{"compound": "Cu2 Ni1 Sn1", "space_group": "Amm2, orthorhombic", "system": "+1.2% uniaxial strain along [010]", "method": "DFT-PBEsol", "longest Cu bond length in the first coordination shell [Å]": 2.978, "mean transverse strain ε_trans [%]": -0.420}
{"compound": "GeSb2Se4", "system": "sheet", "method": "DFT-r2SCAN", "remark": "doubtful", "E_vac − E_CBM [eV]": 4.7}
{"compound": "fluorite-type Al2Cu", "space_group": "Fm-3m, cubic", "system": "-2% biaxial strain in the (001) plane", "method": "EAM (force field)", "energy difference ΔE with respect to the unstrained lattice [meV atom⁻¹]": 11.77, "average in-plane stress (σxx + σyy)/2 (tensile > 0) [GPa]": -6.085}
{"compound": "Bi1 Sb5 Te6", "space_group": "P3m1, trigonal", "method": "DFT (LDA)", "remark": "doubtful: it includes the strain energy of another functional's geometry", "formation enthalpy [eV per atom]": -0.1}
{"compound": "Al2 Co1 Ru1", "space_group": "P4/mmm, tetragonal", "system": "P4/mmm order with 33% unlike pairs", "method": "DFT-PBEsol", "volume per atom [Å^3/atom]": 12}
{"compound": "Ge1 Pd6 Si2", "space_group": "P-6, hexagonal", "method": "DFT-PBE", "electronic DOS in a window of about ±0.2 eV centered on the Fermi energy [states/eV per atom]": 0.246}
{"compound": "corundum-type Mg4Ta2O9", "method": "TPSS", "remark": "doubtful", "direction-averaged hole mass mh (harmonic mean) [m₀]": 2.765}
{"compound": "Sb2 Te3", "system": "2D slab", "method": "DFT-PBE", "average distance from each atom to its closest neighbor [Å]": 2.927, "thickness between the outermost atoms [Å]": 6.517, "unit cell dimension a [Å]": 4.296, "b lattice parameter [Å]": 10.79, "average distance from the Te site to its first coordination shell [Å]": 2.979}
{"compound": "zinc-blende GaN", "space_group": "F-43m", "system": "at 3 GPa", "observed": "GaN (zincblende, F-43m) at ambient pressure: electron mass = 0.15 m_e (band edge)", "method": "DFT-r2SCAN", "electron effective mass m* [m₀]": 0.18}
{"compound": "Al9 Ca1 Pt2", "space_group": "P6/mmm, hexagonal", "system": "+2% biaxial strain in the (0001) plane", "method": "LAK", "electronic DOS in a window of about ±0.4 eV centered on the Fermi energy [states/eV per atom]": 0.340}
{"compound": "V3InN4", "space_group": "Pm-3m", "method": "DFT-PBEsol", "remark": "not the ground state", "net magnetic moment μ [Bohr magnetons per atom]": 0.4}
{"compound": "As2 Ga5 P2 Sb1", "space_group": "R3m, rhombohedral", "method": "DFT-r2SCAN", "remark": "doubtful: it includes the strain energy of another functional's geometry", "formation enthalpy [eV per atom]": -0.4}
{"compound": "Pd1 Ru1 Si1", "space_group": "P-62m, hexagonal", "system": "+2% biaxial strain in the (0001) plane, other dimensions held", "method": "DFT-PBEsol", "remark": "doubtful", "energy difference ΔE with respect to the unstrained lattice [meV atom⁻¹]": 16.11}
{"compound": "Ba2 O6 Sc1 Ta1", "space_group": "P4/mmm, tetragonal", "system": "-3.6% biaxial strain in the (001) plane", "method": "DFT-PBE", "energy difference ΔE with respect to the unstrained lattice [meV atom⁻¹]": 44.62, "average in-plane stress (σxx + σyy)/2 (tensile > 0) [GPa]": -14.65}
{"compound": "Hf1 O4 V1", "space_group": "I-4m2, tetragonal", "method": "DFT (LDA)", "electronic DOS in a window of about ±0.2 eV centered on the Fermi energy [states/eV per atom]": 0.553, "degree of spin polarisation around EF [%]": 86.57, "largest atomic spin magnetic moment [μ_B]": 0.843}
{"compound": "Co1 Nd1 Pb4", "space_group": "Cmcm, orthorhombic", "method": "DFT-PBE", "volume per atom [Å^3/atom]": 27}
{"compound": "Cu1 In1 S1 Se1", "space_group": "R3m, rhombohedral", "system": "+0.5% uniaxial strain along [11-20]", "method": "PET-MAD-S 1.6 (machine-learned potential)", "volume per atom [Å^3/atom]": 23}
{"compound": "Al1 Bi1 O6 Sc2", "space_group": "R3, rhombohedral", "method": "MACE-MPA-0 (machine-learned potential)", "B0 [GPa]": 142}
{"compound": "Br10 Cl1 I1 Rb12", "space_group": "C2/m, monoclinic", "system": "at 1.5 GPa", "method": "CHGNet 0.3.0+D3(BJ) (machine-learned potential)", "volume per atom [Å^3/atom]": 33}
{"compound": "Fe1 Nb1 O6 Sr2", "space_group": "P4/mmm, tetragonal", "system": "on the lattice of Ba2FeNbO6", "method": "DFT-r2SCAN", "average distance from each atom to its closest neighbor [Å]": 2.142, "mean bond length between the Sr site and its 12 nearest neighbours [Å]": 2.886}
{"compound": "As2 K4 Zn1", "space_group": "R-3m, rhombohedral", "method": "revPBE", "elastic stiffness constant C33 [GPa]": 41.15, "elastic stiffness constant C44 [GPa]": 4.58, "Hill-averaged Poisson ratio": 0.304, "isotropic aggregate VP [km/s]": 3.491, "speed of sound (shear waves, polycrystal) [km/s]": 1.853, "Debye temperature ΘD from the average sound velocity [K]": 182.9}
{"compound": "4H-ZnS", "space_group": "P63mc, hexagonal", "system": "started as P63mc (form 2)", "observed": "volume = 19.81 Å³/atom (4-layer polytype, diffraction)", "method": "Stillinger-Weber (force field)", "volume per atom [Å^3/atom]": 20}
{"compound": "Hg1 Mg3 S2 Se2", "space_group": "P3m1, trigonal", "method": "GW (G0W0 from PBE)", "calculated energy gap [eV]": 1.9}
{"compound": "Ir1 Ni1 Ru1", "space_group": "P3m1, trigonal", "method": "DFT-PBE", "remark": "doubtful", "net magnetic moment μ [Bohr magnetons per atom]": 0.1}